Au$_{5}$Bi [P2/m] by PBEsol → volume 18.9 Å³ per atom
W6Ru7 [R-3m] by PET-OMat-S (machine-learned potential) → volume 15.1 Å³ per atom
CdZnS$_{2}$ [Amm2] by r2SCAN+D3(BJ) → volume 19.4 Å³ per atom
SrPb$_{2}$Sb$_{2}$ [R$\bar{3}$m] by LAK → volume 38.8 Å³ per atom
Ti$_{3}$NbAl$_{2}$ [P4/mmm] by r2SCAN → volume 16.6 Å³ per atom
ScICl [P1] by r2SCAN+D3(BJ) → volume 29.3 Å³ per atom
C$_{6}$H$_{11}$NO$_{2}$ [P$\bar{1}$], +1% uniaxial strain along [010] by r2SCAN+D3(BJ)-ATM → volume 7.7 Å³ per atom [observed: unstrained C6H11NO2 (P-1): volume = 8.07 Å³/atom (293 K, diffraction)]
Nb$_{3}$Mo$_{2}$Ru$_{5}$ [P4/mmm] by r2SCAN+D3(BJ) → volume 15.2 Å³ per atom
PtAgF$_{6}$ [R$\bar{3}$], at 8 GPa by PET-MAD-S 1.6 (machine-learned potential) → volume 11.9 Å³ per atom
SrClI [C2/m] by r2SCAN+rVV10 → volume 36.1 Å³ per atom
hcp Ar [P63/mmc] by rVV10 (remark: doubtful: two programs disagree under rVV10) → volume 34.6 Å³ per atom
Ti3Ga [Cmcm] by HSE06 → volume 16.1 Å³ per atom [observed: Ti3Ga (P63/mmc): volume = 16.54 Å³/atom (diffraction)]
W$_{2}$RhAl$_{3}$ [R$\bar{3}$m] by SevenNet-0 (machine-learned potential) → volume 14.6 Å³ per atom
Mn$_{4}$PAs$_{3}$ [Pm], +3.6% uniaxial strain along [001] by MACE-MPA-0 (machine-learned potential) → volume 13.9 Å³ per atom
Heusler VFe$_{2}$Al, -1% biaxial strain in the (001) plane by PBEsol → volume 11.1 Å³ per atom
Y$_{2}$MnIr$_{4}$As$_{3}$ [P$\bar{4}$m2] by r2SCAN (remark: not the ground state; doubtful) → volume 17.6 Å³ per atom
Cs$_{2}$PuO$_{2}$F$_{4}$ [C2/m] by PBEsol → volume 19.8 Å³ per atom
KPbTa2O6 [Fm-3m], -1% uniaxial strain along [110] by PBEsol → volume 12.9 Å³ per atom
Sc$_{2}$Ti$_{2}$PSb [I4mm] by r2SCAN → volume 18.8 Å³ per atom
HgSn$_{2}$Se$_{3}$ [I4/mmm] by PET-OMat-S (machine-learned potential) → volume 26.7 Å³ per atom
Sc$_{5}$HfN$_{5}$ [C2/m] by HSE06 → volume 12.4 Å³ per atom
BaPdO$_{3}$ [P6$_{3}$/mmc] by N12 → volume 14.6 Å³ per atom
Hf$_{6}$CuTe$_{2}$ [P$\bar{6}$2m] by r2SCAN → volume 20.6 Å³ per atom
SrCaNb$_{2}$O$_{6}$ [I$\bar{4}$2m] by PBEsol → volume 12.6 Å³ per atom
chalcopyrite-type CuPN$_{2}$, +2.4% biaxial strain in the (001) plane by r2SCAN → volume 9.8 Å³ per atom
NiCo$_{6}$Ge [P$\bar{6}$m2], +0.75% biaxial strain in the (0001) plane by r2SCAN → volume 11.1 Å³ per atom
Pd$_{3}$Cu$_{7}$ [C2/m] by r2SCAN → volume 12.6 Å³ per atom
Zr$_{2}$Co$_{3}$Ni [R$\bar{3}$m] by rVV10 → volume 14.0 Å³ per atom
Ir (iridium) by optB88-vdW → volume 14.7 Å³ per atom [observed: volume = 14.15 Å³/atom (diffraction)]
CrIr$_{3}$ [P6$_{3}$/mmc], +2.25% uniaxial strain along [0001] by SevenNet-l3i5 (machine-learned potential) → volume 14.0 Å³ per atom
PdAu$_{3}$Sb$_{6}$ [P3m1] by MACE-MPA-0 (machine-learned potential) → volume 25.2 Å³ per atom
ZrS (zirconium monosulfide) [P4/nmm], -3% biaxial strain in the (110) plane by vdW-DF3-opt2 → volume 16.8 Å³ per atom [observed: unstrained ZrS (P4/nmm): volume = 19.88 Å³/atom (diffraction)]